[r2SCAN] monoclinic YCuSi₃ (space group P2/m): density of electronic states g(E) within roughly 0.2 eV on either side of the Fermi level = 0.183 states/eV per atom
[optB86b-vdW] monoclinic ordered InP₀.₆As₀.₄(100) (space group C2), 18.8 Å film: electron affinity (EA) = 3.80 eV
[rVV10] rhombohedral PtTe (space group R3̄m), Zr on the Pt site, 1 in 14: substitution energy E_sub = -0.81 eV
[r2SCAN] monoclinic alumina(001) (space group P2₁/c), 7.5 Å film: computed direct band gap = 3.638 eV [experimental value: bulk Al2O3 (sapphire, R-3c): band gap 9.0 eV (300 K)]
[rev-vdW-DF2] orthorhombic ordered LaGa₀.₅Al₂.₅(010) (space group Amm2), 16.5 Å film: work function Φ = 3.60 eV
[HSE06] tetragonal Nb₂WSi₂ (space group P4/mbm) (remark: doubtful: it includes the strain energy of another functional's geometry): ΔE_f = -0.58 eV atom⁻¹
[MGGAC] monoclinic Ca₂MoO₅(100) (space group C2), 4.3 Å film: electron affinity (EA) = 1.72 eV
[TM] cubic Mo₃Zn₂N (space group P4₁32) (remark: doubtful: it includes the strain energy of another functional's geometry): ΔE_f = -0.23 eV atom⁻¹
[HSE06] monoclinic LiTlHgTe₂(001) (space group C2/m), 9.1 Å film: γ_surf = 0.10 J m⁻²
[PBEsol] rhombohedral ordered LaIn₀.₂₅Ga₀.₇₅ (space group R3̄m): bulk modulus = 57 GPa
[r2SCAN] Fr2N2Br (space group C2/m), (010) surface, 5.0 Å film: work function Φ = 1.45 eV
[PBEsol+D3] rhombohedral ordered In₀.₆Al₀.₄P₀.₂Sb₀.₈(112̄0) (space group R3m), 8.8 Å film: ionization energy = 4.77 eV
[PET-OMat-S (machine-learned potential)] rhombohedral dichromium carbide(112̄0) (space group R3̄m), 6.9 Å film: γ_surf = 3.12 J m⁻²
[CHGNet 0.3.0+D3(BJ) (machine-learned potential)] trigonal tin dioxide (space group P3̄m1): cell volume per atom = 13.6 Å^3/atom [experimental value: SnO2 (P42/mnm): volume 11.91 Å³/atom (diffraction)]
[PBEsol] tetragonal AgIn₄AlSe₈ (space group P4̄2m), neutral interstitial H atom, 28-atom cell: computed largest spacing between adjacent energy levels near the Fermi level = 0.303 eV, computed highest occupied to lowest unoccupied eigenvalue gap = 0.000 eV
[HSE06] rhombohedral InBiO₂(101̄0) (space group R3̄m), 8.7 Å film (remark: doubtful: it includes the strain energy of another functional's geometry): γ_surf = 0.76 J m⁻²
[HSE06] monoclinic Sr₂ZnNAs(100) (space group P2₁/m), 6.5 Å film: computed direct band gap = 0.908 eV
[LDA] orthorhombic Ag₂PO₄ (space group Fddd), S on the P site, 1 in 6 (remark: doubtful: it includes the strain energy of another functional's geometry): substitution energy E_sub = 2.33 eV
[BEEF-vdW] tetragonal Fe₄GaSn₂Ge (space group I4mm) (remark: doubtful: it includes the strain energy of another functional's geometry): energy of mixing ΔE_mix (reference states: Fe₄Ga₃Ge and Fe₄Sn₃Ge, both in space group P4/mmm) = 0.549 meV atom⁻¹
[HSE06] tetragonal ordered AgIn₀.₅Ga₀.₅Te₂(100) (space group I4̄2m), 12.5 Å film: ionization energy = 5.06 eV
[HSE06] monoclinic Ta₂WMo₆(001) (space group C2/m), 9.8 Å film: density of electronic states g(E) within roughly 0.2 eV on either side of the Fermi level = 0.563 states/eV per atom
[HSE03] rhombohedral Hf₃RhS₆(112̄0) (space group R3̄), 6.1 Å film: computed E_g = 0.00 eV
[r2SCAN+D3(BJ)] Ag2RuBr6 (space group R-3): ΔE_f = -0.58 eV atom⁻¹
[r2SCAN] YAlSi (space group I41md), neutral Si-on-Al antisite, 30-atom cell: mean outward relaxation of the nearest neighbours around the defect = -0.035 Å, largest host-atom relaxation distance = 0.059 Å
[PBEsol] tetragonal Au₁₂CuIn₃ (space group P4/mmm), neutral In-on-Au antisite (site 1 of 5), 32-atom cell (remark: doubtful): density of electronic states g(E) within roughly 0.4 eV on either side of the Fermi level = 0.344 states/eV per atom
[r2SCAN] rhombohedral Co₂PdNi₄(112̄0) (space group R3m), 6.3 Å film (remark: doubtful: it includes the strain energy of another functional's geometry): γ_surf = 2.10 J m⁻²
[PBEsol] trigonal Rb₂LiRhBr₆ (space group P3̄m1): computed E_g = 1.37 eV
[PBEsol] tetragonal Co₂NiAg (space group P4/mmm), Al on the Ni site, 1 in 8: density of electronic states g(E) within roughly 0.4 eV on either side of the Fermi level = 1.302 states/eV per atom, spin polarization ratio near the Fermi energy = -73.56 %, total magnetization of the cell = 30.16 μB, largest local spin magnetic moment μ_spin = 1.749 μB
[PBEsol] tetragonal MnFe₄(001) (space group I4/mmm), 14.0 Å film: density of electronic states g(E) within roughly 0.2 eV on either side of the Fermi level = 1.304 states/eV per atom, spin polarization ratio near the Fermi energy = 14.26 %, largest local spin magnetic moment μ_spin = 2.862 μB
[r2SCAN+rVV10] monoclinic NbMoS₂Se₂ (space group Pm), neutral vacancy on the S sublattice (site 1 of 4), 24-atom cell: mean outward relaxation of the nearest neighbours around the defect = 0.002 Å, largest host-atom relaxation distance = 0.088 Å
[HSE06] NaCl-type cerium monoxide(001), 12.3 Å film: density of electronic states g(E) within roughly 0.2 eV on either side of the Fermi level = 0.579 states/eV per atom
[HSE06] ZnSnO3 (space group Pnc2), (010) surface, 15.6 Å film: ionization energy = 6.85 eV